We ran DFT-PBEsol on GaNi3Li2 (R-3m, rhombohedral) (under biaxial strain of +2% in the (10-10) plane) and found that its density of states within about 0.2 eV of the Fermi level is 0.610 states/eV per atom and its mean in-plane stress, positive in tension is 3.872 GPa.

We ran DFT-PBEsol on Fe3Ge (Pm-3m) and found that its density of states within about 0.2 eV of the Fermi level is 0.751 states/eV per atom, its mean Fermi velocity is 2.437 10⁵ m/s, its spin polarisation near the Fermi level is -62.51 % and its largest spin moment on one atom is 2.099 μB. In the lab, Fe3Ge (Pm-3m) shows an ordered moment of 2.2 μB (for Fe, magnetization and Mossbauer spectroscopy).